DFT results

formula & space group & system & method & remark & top zone-centre optical mode [cm^-1] & measured \\
\hline
TaS (tantalum monosulfide) & #194 & - & SevenNet-0 (machine-learned potential) & without LO-TO splitting & 333 & - \\
rubidium sodium lithium phosphide (RbNaLiP) & #160 & - & DFT (PBEsol) & without LO-TO splitting & 332 & - \\
CdSnSe2 & P4/mmm & - & PET-OMat-S (machine-learned potential) & without LO-TO splitting & 106 & - \\
intermetallic Mo2Fe & #164 & P = 2.5 GPa & DFT (PBEsol) & without LO-TO splitting & 259 & - \\
YVO4 (yttrium orthovanadate) & #125 & - & r2SCAN meta-GGA & without LO-TO splitting & 817 & YVO4 (I41/amd): highest zone-centre phonon 891.1 cm⁻¹ (Raman) \\
La2Si2O7 & C2/m & - & r2SCAN meta-GGA & without LO-TO splitting & 1022 & - \\
magnesium tin telluride (MgSnTe2) & #156 & - & BEEF-vdW & without LO-TO splitting & 231 & - \\
indium gallium aluminum phosphide (In2GaAlP4) & #156 & P = 4 GPa & PBEsol+SOC & without LO-TO splitting & 457 & - \\
barium lanthanum niobium oxide (Ba2LaNbO6) & #12 & - & DFT (PBEsol) & without LO-TO splitting & 752 & - \\
tin lead silicide (Sn2PbSi5) & #8 & - & DFT-LDA & without LO-TO splitting & 488 & - \\
tantalum niobium vanadium carbide (Ta4NbVC3) & #156 & - & MACE-MPA-0 (machine-learned potential) & without LO-TO splitting & 586 & - \\
La4Sb2S3 & #164 & - & rVV10 & without LO-TO splitting & 222 & - \\
SrTiO3 (strontium titanate) & #167 & - & DFT (PBEsol) & without LO-TO splitting & 820 & SrTiO3 (cubic perovskite, Pm-3m): highest zone-centre phonon 546 cm⁻¹ (earlier experimental reports) \\
Au2HgTe2 & Pmmn & - & DFT (PBEsol) & without LO-TO splitting & 148 & - \\
Y4Ti4Pb3Ge & I4mm & - & DFT (PBEsol) & without LO-TO splitting & 233 & - \\
niobium iridium silicide (NbIr3Si4) & #146 & - & DFT (PBEsol) & without LO-TO splitting & 429 & - \\
copper titanium chloride (Cu2TiCl6) & #146 & - & rVV10 & without LO-TO splitting & 310 & - \\
In2Al2P3As & R3m & - & GFN1-xTB (tight binding) & without LO-TO splitting & 389 & - \\
CsPbCO3F & #187 & - & HSE06 hybrid DFT & without LO-TO splitting & 1467 & highest zone-centre phonon 1407 cm⁻¹ (vibrational spectroscopy) \\
In2AlBAs4 & Amm2 & - & vdW-DF3-opt1 & without LO-TO splitting & 522 & - \\
Cd2Be3S3Se2 & Imm2 & - & DFT (PBEsol) & without LO-TO splitting & 568 & - \\
sodium silver lithium antimonide (NaAgLiSb) & #186 & biaxially strained by -1% in the (0001) plane & r2SCAN meta-GGA & without LO-TO splitting & 344 & - \\
CaO4Br2 & Ccce & - & MACE-MPA-0+D3(BJ) (machine-learned potential) & without LO-TO splitting & 701 & - \\
TiSiO4 (titanium orthosilicate) & #65 & applied [010]–[001] shear of +3% & r2SCAN meta-GGA & without LO-TO splitting & 874 & - \\